| formula | symmetry | case | functional | remark | result | observed |
|---|---|---|---|---|---|---|
| MoSnZrO6 | Cm, no. 8 | - | r²SCAN | - | DOS within ~0.2 eV of EF 0.141 states/eV per atom; DOS spin polarization near EF 99.86 %; max. atomic spin moment ms 1.742 Bohr magnetons | - |
| ZrIrSn | P-62m | - | r2SCAN+SOC | - | DOS within ~0.2 eV of EF 0.194 states/eV per atom | - |
| PbW3 | Pm-3n, no. 223 | +1.5% equibiaxial strain in (111) | r²SCAN | - | DOS within ~0.2 eV of EF 0.581 states/eV per atom; energy relative to the unstrained structure 6.803 meV atom⁻¹; mean biaxial stress (tension positive) 3.965 GPa | - |
| CuCsAs | C2/m, no. 12 | -1% equibiaxial strain in (100) | r²SCAN | - | DOS within ~0.2 eV of EF 0.618 states/eV per atom | - |
| TiRuCoCu | Pmmm | - | mBEEF | - | DOS within ~0.2 eV of EF 0.491 states/eV per atom; avg. Fermi velocity vF 4.343 10⁵ m/s; DOS spin polarization near EF -42.53 %; max. atomic spin moment ms 1.585 Bohr magnetons | - |
| ordered NiGe0.5Si0.5 | P4/nmm, no. 129 | -3% equibiaxial strain in (001) | TASK | doubtful | DOS within ~0.2 eV of EF 0.266 states/eV per atom | - |
| ordered Ge0.875Sn0.125 | P-43m, no. 215 | - | PBEsol | - | DOS within ~0.2 eV of EF 0.042 states/eV per atom; G_Hill 40.75 GPa; isotropic Young's modulus in the Voigt–Reuss–Hill (VRH) scheme 100.7 GPa; elastic tensor component C11 103.6 GPa; elastic tensor component C12 43.26 GPa; elastic tensor component C44 49.85 GPa | - |
| Cd3HgSTe3 | R3m | on the lattice of Pb3HgSTe3 | PBEsol | doubtful: a control may not isolate what it is meant to, or may not be quite as described | DOS within ~0.2 eV of EF 0.377 states/eV per atom | - |
| Ca2Pd2GaSn3 | Cm | at 0.5 GPa | HSE06 | - | DOS within ~0.2 eV of EF 0.276 states/eV per atom | - |
| PuBi | Fm-3m | - | LDA (VWN) | - | DOS within ~0.2 eV of EF 5.168 states/eV per atom; avg. Fermi velocity vF 0.616 10⁵ m/s; DOS spin polarization near EF 95.69 %; max. atomic spin moment ms 4.900 Bohr magnetons | ordered moment = 0.5 μB (for Pu) |
| GaNi5P | P4/mmm, no. 123 | +1.6% biaxial strain parallel to (100), zero out-of-plane strain | AM05 | - | DOS within ~0.2 eV of EF 0.196 states/eV per atom | - |
| Sn4AuCo2 | R-3m, no. 166 | at 10 GPa | OFR2 | - | DOS within ~0.2 eV of EF 0.453 states/eV per atom | - |